Calculated properties

Calculations on perovskite KZnF₃ with r2SCAN0 yield a C33 of 152 GPa, a C44 of 39.1 GPa and a C66 of 39.1 GPa. Measurements on it find a C44 of 38.1 GPa.
Calculations on Cs₂AgSbCl₆ double perovskite (No. 225) with MS2 yield an atomic volume of 30.8 A^3/atom. When Cs2AgSbCl6 (Fm-3m) is measured, the volume is 30.32 Å³/atom (213 K, diffraction).
With vdW-DF2, we obtain for paraelectric CsH₂PO₄ a bulk modulus B0 of 24 GPa.
Calculations on Fe1 Mo2 O8 Rb1 (No. 164) with r2SCAN+U yield an atomic volume of 17.6 A^3/atom.
With r2SCAN+rVV10, we obtain for Fe2 Ta1 (No. 194) a local spin moment on Ta of 0.26 μB and a local spin moment on Fe of 2.52 μB.
With BLYP, we obtain for rocksalt EuTe (No. 225) a C33 of 71.1 GPa, a C44 of 16.1 GPa and a C66 of 16.1 GPa. Experiment gives it a C44 of 16.3 GPa (single crystal, 77.6 K, ultrasonic velocities).
With PBE+D3, we obtain for PtCu3 (Pm-3m) a ΔHf of -0.13 eV per atom. In experiments on it, the formation enthalpy is -0.1119 eV/atom (powder, direct synthesis calorimetry).
With LAK, we obtain for As2 Mn2 Sr1 (No. 164) (remark: in its own antiferromagnetic order) a net magnetization of 0.00 Bohr magnetons per atom.
Calculations on Cs1 Dy1 Te3 Zn1 (No. 63) with SCAN yield an atomic volume of 36.3 A^3/atom. Experiment gives it a volume of 35.46 Å³/atom (153 K, diffraction).
Calculations on chalcopyrite CdSiP₂ with MS2 yield a bulk modulus B0 of 86 GPa. In experiments on it, the bulk modulus is 97 GPa (chalcopyrite).
Calculations on Br3 Mo1 (No. 59) with r2SCANh yield a local spin moment on Mo of 2.07 μB.
With MS2, we obtain for AlB2-type HfB₂ (No. 191) a bulk modulus B0 of 268 GPa. Experimentally, HfB2 (P6/mmm) has a bulk modulus of 282 GPa (powder, radial X-ray diffraction under pressure).
With PBE0, we obtain for delafossite CuInO2 (R-3m) a computed direct band gap of 3.40 eV.
With vdW-DF2, we obtain for Cl1 Mo1 Na3 O4 (No. 129) a lattice parameter a of 7.573 angstrom and a length of lattice vector c of 5.384 angstrom. Measurements on it find a = 7.494, c = 5.341 Å (296 K, diffraction).
Calculations on C15 GdRh₂ with HSE06 yield an atomic volume of 17.6 A^3/atom.
With PBEsol, we obtain for Ir3 La1 (No. 166) an atomic volume of 18.1 A^3/atom.
With HSEsol, we obtain for rocksalt NbC (No. 225) a C33 of 775 GPa, a C44 of 199 GPa and a C66 of 199 GPa. In experiments on it, the C44 is 150 GPa (rock salt, single crystal).
With revPBE, we obtain for rhombohedral B₄C (No. 166) a static dielectric constant of 9.2. Measurements on it find a static permittivity of 10 (rhombohedral).
With r2SCAN, corrected for spin-orbit coupling, we obtain for Cs1 Gd1 Te3 Zn1 (No. 63) a ΔHf of -1.30 eV per atom.
With revTPSS, we obtain for Ag2 I4 Mo1 O14 (No. 15) an atomic volume of 14.5 A^3/atom. When Ag2 I4 Mo1 O14 (C2/c) is measured, the volume is 14.80 Å³/atom (293 K, diffraction).
Calculations on N2 O6 Sr1 (No. 205) with r2SCAN yield a ΔHf of -1.17 eV per atom. In the lab, it shows a formation enthalpy of -978 kJ/mol, or -1.13 eV/atom (298 K).
With r2SCAN0, we obtain for Cu1 Mn1 O2 (No. 12) an atomic volume of 11.4 A^3/atom. In experiments on it, the volume is 11.38 Å³/atom (diffraction).
Calculations on skutterudite CoAs₃ (geometry: r2SCAN) with HSE06 yield a computed band-gap energy of 0.61 eV. In the lab, CoAs3 (Im-3) shows a band gap of 0.18 eV (skutterudite, polycrystal, hot-pressed, thermal gap from resistivity).
With AM05, we obtain for B4 Nd1 (No. 127) an atomic volume of 10.5 A^3/atom. When it is measured, the volume is 10.56 Å³/atom (diffraction).
With HSEsol, we obtain for Heusler Co₂MnSn a lattice parameter a of 6.061 angstrom. Measurements on it find a = 5.989 Å (L2_1 (Heusler)).
With revPBE+D3, we obtain for cristobalite-like BPO₄ a ΔHf of -2.18 eV per atom.
With r2SCAN0, we obtain for tetragonal Mo₂N a local spin moment on Mo of 0.00 μB.
With revPBE, we obtain for orthorhombic perovskite TbScO₃ a lattice parameter a of 5.782 angstrom, a lattice parameter b of 8.065 angstrom and a length of lattice vector c of 5.502 angstrom. Experimentally, it has a = 5.454, b = 5.723, c = 7.915 Å (orthorhombic perovskite, single crystal, Pbnm setting, on the paper's own axes).
With HSE06, we obtain for O1 Tl2 (No. 166) a ΔHf of -0.48 eV per atom. As measured, it has a formation enthalpy of -0.6174 eV/atom (298 K).
Calculations on TmPO4 (I41/amd) with revTPSS yield a shear modulus of a randomly oriented polycrystal of 69.2 GPa, an orientation-averaged Young's modulus of 180 GPa, a polycrystalline Poisson's ratio ν of 0.301, a C11 of 282 GPa, a C12 of 30.3 GPa and a C13 of 98.4 GPa. When it is measured, the Young's modulus is 162 GPa (polycrystal, 98% dense) and the Poisson's ratio is 0.303 (polycrystal, 98% dense).
With LDA, we obtain for Ba3InS4Cl (I4/mcm) a ΔHf of -1.92 eV per atom.
With r2SCANh, we obtain for NdB6 (Pm-3m) a bulk modulus B0 of 184 GPa. Measurements on it find a bulk modulus of 205 GPa (200 K, from elastic constants).